Simulation summary

PBE0 gives cubic CdS (F-43m) (ε_biax = +3% in the (001) plane, all other strains zero) a calculated smallest direct gap of 2.271 eV. Experiment gives unstrained CdS (sphalerite, F-43m) a band gap of 2.42 eV (298 K).

HSE gives scandium lanthanum oxide (ScLaO3) (C2/c) a calculated smallest direct gap of 5.737 eV. In experiments on ScLaO3 (Pnma), the band gap is 6.0 eV (onset of optical conductivity).

GGA-PBEsol gives tantalum lithium sulfide (TaLiS2) (P6_3/mmc) (remark: doubtful: the gap is so narrow that the bands may be crossed or inverted) a calculated smallest direct gap of 0.709 eV.

RPBE gives rhombohedral BaTiO3 a calculated smallest direct gap of 2.736 eV. Measurements on BaTiO3 (tetragonal, P4mm) find a smallest direct gap of 3.13 eV (single crystal, 298 K, from k^2 extrapolation, optical absorption edge).

HSE06@PBE gives GaC2N (P222_1) a calculated smallest direct gap of 1.730 eV.

GGA-PBEsol predicts that Mg2SnSe2Te (P3m1) (at 1.5 GPa) has a calculated smallest direct gap of 0.996 eV.

GW (G0W0 from PBEsol) predicts that β-Li3Sb has a calculated smallest direct gap of 3.171 eV. Experiment gives Li3Sb (Fm-3m) a smallest direct gap of 3.1 eV (film, optical).

HSE06@PBE predicts that gallium aluminum phosphide (GaAl2P3) (P3m1) (ε_biax = -1.5% in the (11-20) plane, all other strains zero) has a calculated smallest direct gap of 3.021 eV.